Simulation summary

PtAuGa2 (P-3m1) by r2SCAN meta-GGA => net magnetic moment 0.00 μB per atom
monoclinic lanthanum phosphate by HSE06 hybrid DFT => calculated band gap 7.54 eV [measured: optical gap 8.0 eV (host exciton creation energy near 10 K)]
ordered Ga0.25Al0.75As (I-42m, tetragonal), (102) facet by r2SCAN meta-GGA => adsorption energy of H2O by r2SCAN -1.33 eV
Sb4Se3S3 (P21/m) by a fit to the RPA's screening (on r²SCAN's bands) => inverse range of the screening 1.20 Å⁻¹
Ba2Ru3O8 (C2/m) by r2SCAN meta-GGA => density 6.03 g/cm³, energy above competing phases 67 meV/atom, cohesive energy 5.30 eV/atom
LN-type zinc metastannate by evGW0 => calculated band gap 3.86 eV [measured: band gap 3.4 eV]
RbLuZnS3 (Cmcm) by r²SCAN+rVV10 => formation energy -1.74 eV per atom
ZrTiIr (Imma, orthorhombic) by r2SCAN meta-GGA => volume 17.5 Å³ per atom